DFT results

formula; space group; case; functional; theoretical Eg [eV]; experimental value
HfZr2SSe5; P3m1; -; DD-PBE0; 0.80; -
Zr2Zn3Ga intermetallic; #25; -; HSE06; 0.00; -
iron carbide (Fe2C); #140; on the lattice of Fe2B; HSE06; 0.00; -
BaSrHfS4; P21/m; -; DSH; 4.23; -
magnesium gallium selenide (MgGa2Se4); #227; on the lattice of MgSc2Se4; GW (G₀W₀@r2SCAN); 1.34; unstrained MgGa2Se4 (defect chalcopyrite-like, tetragonal, I-4): band gap = 2.96 eV (powder, 300 K, UV-Vis-NIR diffuse reflectance)
titanium vanadium bromide (TiVBr6); #162; on the lattice of HfVBr6; HSE06+D3(BJ); 1.53; -
mercury gallium selenide (HgGa2Se4); #111; -; HSE06; 1.56; HgGa2Se4 (I-4): band gap = 1.95 eV (300 K, unpolarized, optical absorption)
2H-WS2; #194; at 1.5 GPa; HSE06+D3(BJ); 1.45; WS2 (layered van der Waals crystal, P63/mmc): band gap = 1.4 eV (300 K, ionic liquid-gated ambipolar transistor transfer curves)
CaGeSeO6; #149; -; GW (G₀W₀@PBE); 5.35; -
ScAgPdIn; F-43m; -; PBEsol; 0.00; -
Li5PO; P4/mmm; -; MS0; 1.21; -
tantalum nickel germanide (TaNi2Ge3); #123; -; HSE06; 0.00; -